1. NaCa3Bi2N4 (space group Pmmm): r²SCAN maximum magnetic moment on an individual atom 0.12 μ_B, magnetisation μ0M 0.00 T, magnitude of the spin polarization at the Fermi level 0.00 %, energy advantage of parallel spin alignment over the best alternative arrangement -6 meV per magnetic atom
2. wolframite-type nickel(II) molybdate: r2SCAN+U maximum magnetic moment on an individual atom 1.69 μ_B, magnetisation μ0M 0.00 T, energy advantage of parallel spin alignment over the best alternative arrangement -10 meV per magnetic atom; vs observed: NiMoO4 (C2/m): ordered moment 1.62 μB (for Ni, 1.5 K, neutron powder diffraction)
3. monoclinic GdMgRuB6 (gadolinium magnesium ruthenium boride) (space group P2/m, No. 10): r²SCAN (remark: the magnetic order is undecided) maximum magnetic moment on an individual atom 6.94 μ_B, magnetisation μ0M 0.88 T, magnitude of the spin polarization at the Fermi level 17 %, energy advantage of parallel spin alignment over the best alternative arrangement 0.0 meV per magnetic atom
4. tetragonal intermetallic Ti2Pd2In (space group P4/mbm, No. 127): r²SCAN (remark: the magnetic order is undecided) maximum magnetic moment on an individual atom 0.16 μ_B, magnetisation μ0M 0.06 T, magnitude of the spin polarization at the Fermi level 29 %, energy advantage of parallel spin alignment over the best alternative arrangement 1 meV per magnetic atom
5. VW6O12 (space group P1): r²SCAN maximum magnetic moment on an individual atom 1.99 μ_B, magnetisation μ0M 0.00 T, energy advantage of parallel spin alignment over the best alternative arrangement -4 meV per magnetic atom
6. orthorhombic K2N (potassium nitride) (space group Fmmm, No. 69): optB86b-vdW (remark: the magnetic order is undecided) maximum magnetic moment on an individual atom 0.13 μ_B, magnetisation μ0M 0.04 T, magnitude of the spin polarization at the Fermi level 10 %
7. hexagonal YZrN2 (yttrium zirconium nitride) (space group P63/mmc, No. 194): r2SCAN+rVV10 maximum magnetic moment on an individual atom 0.14 μ_B, magnetisation μ0M 0.00 T, magnitude of the spin polarization at the Fermi level 0.00 %, energy advantage of parallel spin alignment over the best alternative arrangement -5 meV per magnetic atom
8. monoclinic SrMn3O4 (strontium manganese oxide) (space group P2/m, No. 10): HSE06 maximum magnetic moment on an individual atom 4.30 μ_B, magnetisation μ0M 0.59 T, energy advantage of parallel spin alignment over the best alternative arrangement -38 meV per magnetic atom